We ran TM on the neutral V_In defect in InAl3P4 (P-4m2) (64-atom host supercell, chemical potentials taken from the elemental phases) (remark: doubtful: it includes the strain energy of another functional's geometry) and found that its E_form is 4.01 eV.
We ran PBEsol+DMFT on CuCoCr4S8 (F-43m) and found that its long-time d-shell moment in the paramagnet (maximum over sites) is 3.010 μB and its maximum instantaneous local moment of a d shell is 3.266 μB.
When the neutral Sb_As defect (site 2 of 3) in GaAlAsSb (P1) (simulation box of 36 atoms) is calculated with r²SCAN, the average outward movement of the atoms coordinating the defect site is 0.145 Å and the largest atomic shift in the host crystal is 0.167 Å.
When a neutral Tl vacancy (site 2 of 2) in SrTl2SnCl6 (R3) (30-atom cell, from the pure elements) is calculated with GGA-PBEsol, the E_form is 1.78 eV.
When the Fe_Sn defect in α-tin (Fd-3m) (3.12% Fe-doped) is calculated with r²SCAN, the lattice constant a is 6.532 Å, the avg. dopant–NN distance (4 neighbors) is 2.636 Å and the per-atom volume change ΔV/V_0 is -1.543 %.
When the BaMgAsF (100) surface (P4/nmm) (film thickness 13.1 Å) is calculated with r2SCAN+SOC, the electron affinity (EA) is 2.08 eV.
When the (110) surface of V3AsN (Cmcm) (11.7 Å film) is calculated with r2SCAN+D3(BJ)-ATM (remark: doubtful: the cells may differ in a second way, such as a distortion that only some of them made, so their differences needn't come from the stated change), the γ_surf is 2.15 J/m^2.
In experiments on undoped Ni3V2O8 (Kagome staircase, commensurate antiferromagnetic state, Cmce), the band gap is 2.35 eV (single crystal, 1.6 K, optical absorption). We ran HSE on the N_O defect (site 2 of 3) in kagome-staircase nickel orthovanadate (1 out of 16) and found that its computed largest gap near E_F is 1.290 eV, its computed ε(lowest unoccupied) − ε(highest occupied) is 1.212 eV, its net spin magnetization integrated over the cell is 11 μB and its maximum atom-resolved spin moment is 1.699 μB.
Measurements on PbHfO3 (Pbam) find a volume of 14.10 Å³/atom (100 K, diffraction). When PbHfO3 (lead hafnate) (C2/m) is calculated with GGA-PBEsol, the volume per atom is 15.0 Å^3/atom.
When the P_N defect (next to 6 Sc) in ZrSc3N4 (Pm-3m) (1 out of 16) is calculated with GGA-PBEsol, the density of states N(E) averaged over approximately E_F ± 0.4 eV is 0.157 states/eV per atom.
As measured, undoped Sb2SeTe2 (R-3m) has a band gap of 0.34 eV (296 K, optical transmission). When the As_Sb defect in tetradymite-type Sb2SeTe2 (7.14% As-doped) is calculated with r2SCAN+D3(BJ), the computed largest gap near E_F is 0.227 eV and the computed ε(lowest unoccupied) − ε(highest occupied) is 0.227 eV.
When Ti2BiSb (P21) is calculated with HSE, the ΔE_f is -0.37 eV per atom.
As measured, ScCuO2 (phase not stated) has a band gap of 3.5 eV. When 2H-ScCuO2 (P6_3/mmc) is calculated with HISS, the computed largest gap near E_F is 4.324 eV and the computed ε(lowest unoccupied) − ε(highest occupied) is 4.324 eV.
When CrPtNi3 (C2/m) is calculated with BEEF-vdW (remark: doubtful: it includes the strain energy of another functional's geometry), the ΔE_f is -0.02 eV per atom.
We ran AM05 on a neutral Al interstitial in CaPd4Al6 (P-6m2) (33-atom cell) and found that its density of states N(E) averaged over approximately E_F ± 0.4 eV is 0.324 states/eV per atom.
When the (001) surface of V3CrMn (Cmcm) (6.1 Å film) is calculated with PET-OMat-S (machine-learned potential), the γ_surf is 2.89 J/m^2.
When the Pb_Ge defect in ScGe (scandium monogermanide) (Pnma) (6.25% Pb-doped) is calculated with OFR2, the density of states N(E) averaged over approximately E_F ± 0.4 eV is 0.497 states/eV per atom.
When the S_Cl defect in K4MnCl6 (potassium hexachloromanganate(II)) (Im-3m) (1 out of 18) is calculated with GGA-PBEsol, the net spin magnetization integrated over the cell is 14 μB and the maximum atom-resolved spin moment is 4.439 μB.
We ran GGA-PBEsol on the RuAl8 (101) surface (I4/mmm) (film thickness 14.2 Å) and found that its density of states N(E) averaged over approximately E_F ± 0.2 eV is 0.443 states/eV per atom.
When the Y4CN (110) surface (Imma) (film thickness 10.0 Å) is calculated with MACE-MPA-0 (machine-learned potential), the γ_surf is 0.91 J/m^2.
We ran HSEsol on the P_Sb defect (3-fold site) in Sb2AsSe2 (C2/m) (1 out of 12) and found that its computed largest gap near E_F is 0.344 eV and its computed ε(lowest unoccupied) − ε(highest occupied) is 0.344 eV.
When the Ba2PtSi (11-20) surface (R3m) (film thickness 8.6 Å) is calculated with r²SCAN, the γ_surf is 0.55 J/m^2.
We ran GGA-PBEsol on the TaMoO4 (100) surface (I4_1md) (film thickness 3.4 Å) and found that its γ_surf is 1.46 J/m^2.
We ran HSE on the neutral V_Bi defect in Ag3GaBi3S8 (R-3m) (30-atom host supercell, chemical potentials taken from the elemental phases) (remark: doubtful: it includes the strain energy of another functional's geometry) and found that its E_form is 3.62 eV.
When the HfNb2Ga2 (100) surface (P4/mbm) (film thickness 14.0 Å) is calculated with HISS, the density of states N(E) averaged over approximately E_F ± 0.2 eV is 0.615 states/eV per atom.
When the Y2PTe (11-20) surface (R-3m) (film thickness 6.1 Å) is calculated with r2SCAN+SOC, the computed band gap E_g is 0.00 eV.
When the TaCo2Al5 (100) surface (I4/mmm) (film thickness 3.9 Å) is calculated with EAM (force field), the γ_surf is 1.28 J/m^2.
When the (110) surface of HfSiO4 (I41/amd) (9.3 Å film) is calculated with vdW-DF-C09, the electron affinity (EA) is 3.41 eV.
We ran PBEsol+D3(BJ) on Ca7Mg2SN5 (P1) (dopants far apart) (remark: doubtful: it includes the strain energy of another functional's geometry) and found that its pair binding energy (negative = bound) is 0.039 eV.
We ran PBEsol+DMFT on VSn2PtSe8 (P2/m) and found that its long-time d-shell moment in the paramagnet (maximum over sites) is 1.696 μB and its maximum instantaneous local moment of a d shell is 2.256 μB.
When NiHfAs2 (P4/nmm) is calculated with PET-OMat-S (machine-learned potential) (remark: without LO-TO splitting), the top zone-centre optical mode is 239 cm^-1.
When the Bi_Mn defect in thortveitite-type manganese(II) pyrophosphate (1 out of 8) is calculated with GGA-PBEsol (remark: not the ground state), the substitution energy is 2.19 eV.